First-principles data

tetragonal Na3O4F (No. 139) / AM05 / theoretical band gap 0.00 eV
hexagonal SrCuP (No. 187) / rSCAN / density of states N(E) averaged over approximately EF ± 0.2 eV 0.178 states/eV per atom / mean Fermi speed 3.265 10⁵ m/s
orthorhombic ZrRuAl (No. 63) / PBEsol / atomic volume 16.8 Å³/atom
tetragonal Ti2Pt2Ni2InAl (No. 115), at 9 GPa / PBEsol (remark: without LO-TO splitting) / highest phonon wavenumber at q = 0 (without LO–TO splitting) 357 cm-1
tetragonal Ba2TaSnO6 (No. 123), +0.75% [110] uniaxial strain / TM / atomic volume 14.6 Å³/atom
trigonal Ca3SSe2 (No. 164) / PBEsol (remark: without LO-TO splitting) / highest phonon wavenumber at q = 0 (without LO–TO splitting) 285 cm-1
rhombohedral Cd3HgS2Te2 (No. 160) / PBEsol / atomic volume 29.3 Å³/atom
tetragonal IrRh3 (No. 123) / HSE06 / density of states N(E) averaged over approximately EF ± 0.2 eV 0.823 states/eV per atom / mean Fermi speed 6.523 10⁵ m/s
Cs2MoOBr5 (I4mm), +3% biaxial strain in the (001) plane, other dimensions held / r2SCAN / maximum local spin moment 0.477 Bohr magnetons / energy difference ΔE with respect to the unstrained lattice 3.960 meV atom⁻¹ / mean in-plane stress σ∥ (positive = tensile) 0.554 GPa
monoclinic SrCa3Cl4Br4 (No. 8) / r²SCAN+SOC (remark: doubtful: it includes the strain energy of another functional's geometry) / ΔHf -2.60 eV per atom
orthorhombic ZrV3C4 (No. 25) / PBEsol / Debye temperature from elastic constants 494.3 K
orthorhombic BeZnSe2 (No. 33), at 6 GPa / r2SCAN / a 6.418 angstrom / lattice constant b 7.469 angstrom / unit-cell edge length c 6.143 angstrom / ρ_calc 5.240 g/cc / average nearest-neighbor distance 2.235 angstrom / min. Be–1NN distance 2.179 angstrom
SrPb2SnO (P4/mmm) / HSE06 / atomic volume 25.6 Å³/atom
orthorhombic ZrGeSiN4 (No. 74) / vdW-DF-cx (remark: doubtful: it includes the strain energy of another functional's geometry) / ΔHf -0.74 eV per atom
tetragonal MnFe3Ag2Al6 (No. 107) / PBEsol+DMFT / long-time d-shell moment in the paramagnet (maximum over sites) 2.246 Bohr magnetons / largest instantaneous d-shell magnetic moment 2.699 Bohr magnetons
Mg2ZnS2Se (Cmc21) / r²SCAN+D4 / electron effective mass 0.23 m₀
InFeB2O6 (R-3), -2% uniaxial strain along [11-20] / r²SCAN+rVV10 (remark: not the ground state) / magnetic moment per atom 0.50 μB per atom
ZrNi2Cu (I4/mmm) / PBEsol / density of states N(E) averaged over approximately EF ± 0.2 eV 0.409 states/eV per atom / mean Fermi speed 4.459 10⁵ m/s / arithmetic mean of the Voigt and Reuss shear moduli 69.31 GPa / VRH-averaged elastic modulus E 183.8 GPa / elastic stiffness coefficient c11 237.3 GPa / elastic stiffness coefficient c12 149.2 GPa
rhombohedral PdAuCu2 (No. 160) / PBEsol / softest optical mode frequency at q = 0 (negative if unstable) 58.84 cm-1
rhombohedral ordered In0.2Al0.8P (No. 160), -0.5% (0001) biaxial strain / PET-OMAD-S (machine-learned potential) / isotropic average of the lattice thermal conductivity tensor at room temperature 29.20 W/m-K / κL perpendicular to c at room temperature 37.30 W/m-K / average lattice thermal conductivity of the isotopically pure crystal at room temperature 29.23 W/m-K
orthorhombic silver thiophosphate (Ag3PS4) (No. 31), -0.5% (100) biaxial strain / GW (G0W0 from r²SCAN) / theoretical direct band gap 2.201 eV; vs lab value: unstrained Ag3PS4 (Pmn21): optical gap 2.43 eV (at room temperature, by diffuse reflectance)
rock-salt GaTe (Fm-3m) / PET-MAD-S 1.6 (machine-learned potential) (remark: without LO-TO splitting) / highest phonon wavenumber at q = 0 (without LO–TO splitting) 67 cm-1; vs lab value: GaTe (monoclinic layered, C2/m): highest zone-centre phonon 280 cm⁻¹ (300 K, Raman spectroscopy)
monoclinic stannane (SnH4) (No. 15), at 8 GPa / HSE06 / theoretical band gap 3.71 eV
tetragonal MgScNO (No. 123), at 10 GPa / MGGAC / theoretical band gap 1.52 eV